r2SCAN meta-GGA run on CeIrGe (space group #109) finished: maximum on-site magnetic moment = 0.84 μB, μ0M = 0.01 T, absolute DOS spin polarization at EF = 18 %, energy change from FM to the most stable non-FM ordering = -9 meV per magnetic atom
r2SCAN meta-GGA run on MnCoNiGe (space group #216) finished: maximum on-site magnetic moment = 3.64 μB, μ0M = 1.44 T, absolute DOS spin polarization at EF = 36 %, energy change from FM to the most stable non-FM ordering = 48.9 meV per magnetic atom [experiment: MnCoNiGe (alloy, Fm-3m): saturation moment per atom = 1.025 μB (5 K, magnetisation isotherm to 50 kOe)]
r2SCAN+U run on AgMnF3 (space group R-3c) finished: maximum on-site magnetic moment = 4.25 μB, μ0M = 0.00 T, energy change from FM to the most stable non-FM ordering = -25.1 meV per magnetic atom
r2SCAN meta-GGA run on Sr2MgMn2P2O2 (space group #119) finished: maximum on-site magnetic moment = 3.97 μB, μ0M = 0.00 T, absolute DOS spin polarization at EF = 100 %, energy change from FM to the most stable non-FM ordering = -57 meV per magnetic atom
r2SCAN meta-GGA run on Nb2NiBe3 (space group #194) finished: maximum on-site magnetic moment = 0.36 μB, μ0M = 0.22 T, absolute DOS spin polarization at EF = 20 %, energy change from FM to the most stable non-FM ordering = 3.4 meV per magnetic atom
r2SCAN meta-GGA run on Li2MnOS (space group Imma) finished: maximum on-site magnetic moment = 3.77 μB, μ0M = 0.00 T, energy change from FM to the most stable non-FM ordering = -219 meV per magnetic atom
r2SCAN+U run on FeO(OH) (space group #43) finished: maximum on-site magnetic moment = 3.95 μB, μ0M = 0.00 T, energy change from FM to the most stable non-FM ordering = -176 meV per magnetic atom [experiment: FeO(OH) (α (goethite), Pnma): ordered moment = 4 μB (for Fe); FeO(OH) (goethite, Pnma): saturation magnetisation = 0.0025 T (weak moment from uncompensated spins at vacancies)]
r2SCAN meta-GGA run on Hg3FeSe4 (space group R3m) finished: maximum on-site magnetic moment = 3.35 μB, μ0M = 0.00 T, absolute DOS spin polarization at EF = 0.0 %
r2SCAN+rVV10 run on Li3MnAgBi2 (space group #24) finished: maximum on-site magnetic moment = 4.22 μB, μ0M = 0.00 T, energy change from FM to the most stable non-FM ordering = -94 meV per magnetic atom
r2SCAN meta-GGA run on double perovskite Ba2CaOsO6 finished: maximum on-site magnetic moment = 0.89 μB, μ0M = 0.16 T, absolute DOS spin polarization at EF = 100 %, energy change from FM to the most stable non-FM ordering = 4 meV per magnetic atom
r2SCAN meta-GGA run on TlCr5S8 (space group C2/m) finished: maximum on-site magnetic moment = 2.71 μB
r2SCAN meta-GGA run on Tl6Cr2O7 (space group P-6) finished: maximum on-site magnetic moment = 1.76 μB, μ0M = 0.15 T, absolute DOS spin polarization at EF = 100 %, energy change from FM to the most stable non-FM ordering = 2 meV per magnetic atom